First-principles data

- Ag₃PSe₄ [Pmn2₁], +0.8% biaxial strain in the (100) plane: DFT-r2SCAN lattice parameter along the a axis 7.893 Å, unit cell dimension b 7.396 Å, lattice parameter c 6.726 Å, ρ 5.671 g/cm^3, mean NN distance 2.377 Å, min. Ag–1NN distance 2.613 Å
- RuCo₄Ni₃ [Pmmm]: DFT-PBEsol lattice parameter along the a axis 3.512 Å, unit cell dimension b 3.528 Å, lattice parameter c 6.931 Å, ρ 9.917 g/cm^3, mean NN distance 2.451 Å
- Sr₂CaNAs [P4/mmm]: DFT-r2SCAN lattice parameter along the a axis 5.097 Å, lattice parameter c 4.775 Å, ρ 4.072 g/cm^3, mean NN distance 2.673 Å
- TaMoSi [P6̄2m]: DFT-r2SCAN lattice parameter along the a axis 6.918 Å, lattice parameter c 3.317 Å, ρ 11.05 g/cm^3, mean NN distance 2.558 Å
- CB₄Cl₆O [R3m], at 0.5 GPa: HSE06+D3 lattice parameter along the a axis 10.97 Å, lattice parameter c 7.433 Å, ρ 1.827 g/cm^3, mean NN distance 1.611 Å, min. C–1NN distance 1.131 Å, distance from C to its farthest first-shell neighbor 1.131 Å; vs measured: CB4Cl6O (R3m) at ambient pressure: a = 11.15, c = 7.586 Å (292 K, diffraction)
- Lu₂S₃ [R3̄m], -1% biaxial strain in the (0001) plane: HSE06+D3 lattice parameter along the a axis 3.865 Å, lattice parameter c 29.13 Å, ρ 5.899 g/cm^3, mean NN distance 2.616 Å, min. Lu–1NN distance 2.557 Å, distance from Lu to its farthest first-shell neighbor 2.852 Å; vs measured: unstrained Lu2S3 (rhombohedral, R-3c): density 6.26 g/cm³ (298 K)
- CaMgMo₂N₆ [P1], -1% biaxial strain in the (010) plane: DFT-r2SCAN lattice parameter along the a axis 3.600 Å, unit cell dimension b 5.483 Å, lattice parameter c 7.346 Å, ρ 4.086 g/cm^3, mean NN distance 1.819 Å, min. Ca–1NN distance 2.389 Å
- Mn2Ga5 [P4/mbm], at 3 GPa: DFT-PBEsol lattice parameter along the a axis 8.623 Å, lattice parameter c 2.637 Å, ρ 7.766 g/cm^3, mean NN distance 2.571 Å, min. Ga–1NN distance 2.541 Å, distance from Ga to its farthest first-shell neighbor 2.817 Å; vs measured: Mn2Ga5 (P4/mbm) at ambient pressure: a = 8.859, c = 2.709 Å (293 K, diffraction)
- Ir₈Ni₃ [C2/m], -0.75% uniaxial strain along [001]: DFT-r2SCAN lattice parameter along the a axis 8.458 Å, unit cell dimension b 3.749 Å, lattice parameter c 9.550 Å, ρ 19.41 g/cm^3, mean NN distance 2.635 Å, min. Ni–1NN distance 2.626 Å
- PbHfS₃ [R3c], -2.4% biaxial strain in the (0001) plane: DFT-HSE06 lattice parameter along the a axis 6.753 Å, lattice parameter c 17.69 Å, ρ 6.872 g/cm^3, mean NN distance 2.556 Å, min. Pb–1NN distance 2.910 Å, distance from Pb to its farthest first-shell neighbor 2.937 Å; vs measured: unstrained PbHfS3 (orthorhombic, Pnma): density 6.84 g/cm³ (X-ray density)
- TaNb3C4 [P21/m], at 3 GPa: DFT-PBEsol lattice parameter along the a axis 6.266 Å, unit cell dimension b 4.443 Å, lattice parameter c 7.002 Å, ρ 9.673 g/cm^3, mean NN distance 2.207 Å, average C-site bond length (first coordination sphere) 2.325 Å
- CdHg₃STe₃ [Amm2], +2% biaxial strain in the (001) plane: DFT-r2SCAN lattice parameter along the a axis 4.619 Å, unit cell dimension b 9.257 Å, lattice parameter c 12.45 Å, ρ 7.045 g/cm^3, mean NN distance 2.721 Å, min. S–1NN distance 2.630 Å